[HSE06] monoclinic MnPbNa2Br8 [P2/m]: theoretical minimum direct energy gap = 0.76 eV
[HSE06] orthorhombic SnAg2CaSe4 [I222]: theoretical minimum direct energy gap = 1.24 eV, theoretical SOC-corrected band gap = 0.77 eV, theoretical smallest direct gap including spin–orbit coupling (SOC) = 1.24 eV
[HSE06] CsMnP2S7 [C2]: theoretical minimum direct energy gap = 0.87 eV
[HSE06] hexagonal barium iron niobate [P6_3/mmc]: theoretical minimum direct energy gap = 2.76 eV
[r2SCAN] orthorhombic CrNa2RbH6 [Pnnm]: theoretical minimum direct energy gap = 3.19 eV
[HSE06] monoclinic ZrAg3Cl7 [Cm]: theoretical minimum direct energy gap = 3.51 eV, theoretical SOC-corrected band gap = 3.47 eV
[HSE06] trigonal Ti2Pb2Cs2O7 [P-3m1]: theoretical minimum direct energy gap = 4.70 eV, theoretical SOC-corrected band gap = 4.32 eV, theoretical smallest direct gap including spin–orbit coupling (SOC) = 4.35 eV
[r2SCAN+rVV10] EuCuScTe3 [Cmcm]: theoretical minimum direct energy gap = 0.13 eV, theoretical SOC-corrected band gap = 0.00 eV
[HSE06] Ga(NH3)F3 [Aem2]: theoretical minimum direct energy gap = 7.77 eV, theoretical SOC-corrected band gap = 7.68 eV
[HSE06] Cs2TlCu2F7 [I4/mmm]: theoretical minimum direct energy gap = 3.72 eV
[r2SCAN] monoclinic PrKP4O12 [C2/c] (remark: 4f levels left out): theoretical minimum direct energy gap = 6.26 eV
[HSE06] monoclinic In2Tl3KBr6 [C2/m]: theoretical minimum direct energy gap = 2.61 eV, theoretical SOC-corrected band gap = 2.46 eV, theoretical smallest direct gap including spin–orbit coupling (SOC) = 2.48 eV
[r2SCAN] TlInS2-III [P63/mmc]: theoretical minimum direct energy gap = 1.72 eV, theoretical SOC-corrected band gap = 0.53 eV [expt.: TlInS2 (C2/c): band gap = 2.2 eV (indirect); TlInS2 (monoclinic layered, C2/c): smallest direct gap = 2.28 eV (300 K, optical measurements)]
[HSE06] trigonal NpInCsCl6 [P312]: theoretical minimum direct energy gap = 2.38 eV
[HSE06] monoclinic HgYRbO3 [P2_1/m]: theoretical minimum direct energy gap = 3.76 eV, theoretical SOC-corrected band gap = 3.67 eV, theoretical smallest direct gap including spin–orbit coupling (SOC) = 3.71 eV
[HSE06] NaMnBr4 [C2/c]: theoretical minimum direct energy gap = 1.55 eV